First-principles data

Y3Tl in Pm-3m, -1.5% equibiaxial strain in (111)
functional: DFT (PBEsol)
volume: 26.8 Å^3/atom

C8H6N2S6 in P21/c, at p = 2 GPa
functional: rVV10
volume: 12.1 Å^3/atom
measured: C8H6N2S6 (P21/c) at ambient pressure: volume 13.60 Å³/atom (150 K, diffraction)

Pb2LaNbO6 in C2/m
functional: DFT (PBEsol)
median energy of optical transitions: 5.555 eV

Ni2B3 in P63/mmc
functional: r2SCAN meta-GGA
E_f: 0.04 eV atom⁻¹